compound; space group; system; method; remark; calculated direct gap E_g,dir [eV]; lab value
trigonal MgZnSeTe; P3m1; -; PBE0@PBE; -; 2.012; -
tetragonal lanthanum tantalate (LaTaO4); P-4m2; -; GGA-PBE; -; 2.773; -
tetragonal Hf2ZrBa3O9; P4/mmm; -; GGA-PBE; -; 3.591; -
α-aluminum trifluoride; -; shear strain of +0.75% between the [1-100] and [11-20] directions; HSE06@PBE; -; 10.24; unstrained AlF3 (R-3c): band gap = 11.0 eV (approximate value)
rhombohedral LuScO3; R-3c; -; r²SCAN; -; 3.554; -
tetragonal CoScLiH5; P4/nmm; +3% biaxial strain in (001), no Poisson relaxation; HSE; doubtful: the step to a band edge, which was taken from another method's bands, may not hold here; 1.240; -
cubic perovskite strontium titanium oxide; -; -1.5% [001] uniaxial strain; DFT-LDA; -; 2.146; unstrained SrTiO3 (cubic perovskite, Pm-3m): smallest direct gap = 3.75 eV (Γ-Γ)
tetragonal Zn3MgO4; I-42m; (001) plane strained biaxially by -0.75%; HSE06@PBE; -; 2.992; Zn3MgO4 (alloy, P63mc): band gap = 3.83 eV (film, optical absorption)
cubic PaLaBa2O6; Fm-3m; -; HSE; -; 4.941; -
rock-salt lithium chloride; -; +1% [111] uniaxial strain; GW (G0W0 from LDA); -; 8.922; unstrained LiCl (NaCl structure, Fm-3m): band gap = 9.4 eV
SnGeSb4Te8; Cm; -; HSE06@PBE; doubtful: the k-points may have missed a band edge, or a crossing of bands; 0.216; -
ScSbSe2Te; -; nanosheet; optB86b-vdW; -; 1.360; -
WMoS4; P-3m1; -; r2SCAN+rVV10; -; 1.600; Mo0.5W0.5S2 (alloy, P63/mmc): smallest direct gap = 1.86 eV (300 K, A exciton transition energy, exciton binding not added)
SnO2; -; sheet; GGA-PBE; -; 3.150; -
cubic B4SbP3; P-43m; -; HSE; -; 1.642; -
CuAu-I GaAlAs2; -; -; HSE06@PBE; -; 1.571; -
beta-quartz germanium oxide; P6222; -; rVV10; -; 2.826; GeO2 (rutile, P42/mnm): band gap = 4.68 eV (10 K, optical absorption)
Hf3GeO8; P2/m; at 3 GPa; HSE; -; 4.177; -
rhombohedral SnGe4SiN8; R3m; -; GGA-PBE; -; 1.264; -
SiGe; Pmma; -1.2% biaxial strain in the (100) plane; GGA-PBE; -; 0.443; -
trigonal InScBN3; P3m1; -; GW (G0W0 from PBEsol); -; 2.326; -
trigonal InScN2; P3m1; -; GGA-PBEsol; -; 1.540; -
hexagonal molybdenum sulfide selenide (MoSeS); P-6m2; -; HSE06@PBE; -; 1.961; -
orthorhombic MoW3Se4Te4; Pmm2; (010) plane strained biaxially by +3%; PBE+D3(BJ); -; 0.798; -